PET-OMat-S (machine-learned potential) predicts that Ni2Al5 (R-3m) has a mean atomic volume of 14.2 Å³ per atom.

PET-MAD-S 1.6 (machine-learned potential) gives Sr3MgPtO6 (#167) (+1.6% strain applied along the [1-100] axis) a mean atomic volume of 13.7 Å³ per atom. In the lab, unstrained Sr3MgPtO6 (R-3c) shows a volume of 13.56 Å³/atom (293 K, diffraction).

PBEsol predicts that FePtNi2 (#25) (+1.5% strain applied along the [100] axis) has a mean atomic volume of 12.0 Å³ per atom.

SevenNet-l3i5 (machine-learned potential) predicts that ThPdSn (#216) has a mean atomic volume of 26.3 Å³ per atom.

Tersoff (force field) gives GeSi7 (#38) a mean atomic volume of 20.3 Å³ per atom.

PET-MAD-S 1.6 (machine-learned potential) gives tetragonal ZrO2 (+3% strain applied along the [110] axis) a mean atomic volume of 11.5 Å³ per atom. When unstrained ZrO2 (P42/nmc) is measured, the volume is 11.13 Å³/atom (diffraction).

PBEsol gives SnC (#186) a mean atomic volume of 15.9 Å³ per atom.

PBE predicts that Li3P (#225) has a mean atomic volume of 13.0 Å³ per atom. As measured, Li3P (P63/mmc) has a volume of 14.63 Å³/atom (167 K, diffraction).

PET-OMat-S (machine-learned potential) gives MnFe2Pt2Ni7 (#47) (-1% strain applied along the [001] axis) a mean atomic volume of 12.0 Å³ per atom.

MACE-MPA-0 (machine-learned potential) gives TiNbO4 (#119) a mean atomic volume of 12.5 Å³ per atom.

PET-OMat-S (machine-learned potential) gives TaNbMo2Al12 (#47) (ε_biax = -3% in the (001) plane) a mean atomic volume of 14.9 Å³ per atom.

rigid-ion Morse (force field) gives Zr2GeSiO8 (I-4) (-2% biaxial strain in the (100) plane) a mean atomic volume of 10.0 Å³ per atom.

r²SCAN predicts that cubic TiH2 (ε_biax = -1.5% in the (110) plane) has a mean atomic volume of 7.1 Å³ per atom. Experiment gives unstrained TiH2 (Fm-3m) a volume of 7.25 Å³/atom (diffraction).

r²SCAN predicts that LiLa2FeO6 (#148) (ε_biax = -2.4% in the (0001) plane) has a mean atomic volume of 10.9 Å³ per atom.

PBEsol predicts that CeLaCo2Si2 (#99) has a mean atomic volume of 18.3 Å³ per atom.

PBE+D3 gives InAlO3 (R-3c) a mean atomic volume of 10.2 Å³ per atom.

PBE+D3(BJ) predicts that VSn2S6 (P-3m1) has a mean atomic volume of 20.5 Å³ per atom.

PBE gives V4CN3 (P3m1) a mean atomic volume of 10.9 Å³ per atom.

EAM (force field) gives Ni3Fe (#59) a mean atomic volume of 10.5 Å³ per atom. Experimentally, Ni3Fe (Pm-3m) has a volume of 11.14 Å³/atom (diffraction).

SevenNet-l3i5 (machine-learned potential) predicts that TiCoIrAl (#47) has a mean atomic volume of 13.5 Å³ per atom.

PET-OMat-S (machine-learned potential) predicts that NbP (#187) (under an applied pressure of 2.5 GPa) has a mean atomic volume of 16.0 Å³ per atom.

PBEsol predicts that InCuSnBi (P3m1) has a mean atomic volume of 24.5 Å³ per atom.

PBE gives Mo2Co (#225) a mean atomic volume of 15.7 Å³ per atom.

RPBE predicts that RhNiAl2 (#123) (ε_biax = -3.6% in the (001) plane) has a mean atomic volume of 13.0 Å³ per atom.

LAK predicts that NaYbS2 (#166) (-2% strain applied along the [0001] axis) has a mean atomic volume of 21.7 Å³ per atom. Measurements on unstrained NaYbS2 (R-3m) find a volume of 22.07 Å³/atom (diffraction).

PET-OMAD-S (machine-learned potential) predicts that W3Ag (P2/m) has a mean atomic volume of 15.9 Å³ per atom.

PBE predicts that B2 RuTi (#221) has a mean atomic volume of 14.6 Å³ per atom. Measurements on RuTi (Pm-3m) find a volume of 14.42 Å³/atom (diffraction).

PBE gives NiSi (#194) a mean atomic volume of 12.9 Å³ per atom. As measured, NiSi (Pnma) has a volume of 12.15 Å³/atom (diffraction).

PBE predicts that BaMnPbBi (Imm2) (+2.4% uniaxial strain along [001]) has a mean atomic volume of 33.3 Å³ per atom.

rigid-ion Morse (force field) gives Zr3TiO8 (#38) (remark: doubtful) a mean atomic volume of 10.8 Å³ per atom.

GFN1-xTB (tight binding) predicts that NbW3Se8 (#25) (ε_biax = -1% in the (010) plane) has a mean atomic volume of 18.2 Å³ per atom.

PET-MAD-S 1.6 (machine-learned potential) gives HfZrGeSiO8 (#82) a mean atomic volume of 10.1 Å³ per atom.